{"formula": "Si2CGe", "sg": "I-42d", "case": "-1% biaxial strain in the (001) plane", "xc": "DFT-LDA", "V/N [Å^3/atom]": 14}
{"formula": "zincblende cadmium(II) selenide", "xc": "DFT-LDA", "V/N [Å^3/atom]": 27, "experimental value": "CdSe (P63mc): volume = 28.05 Å³/atom (diffraction)"}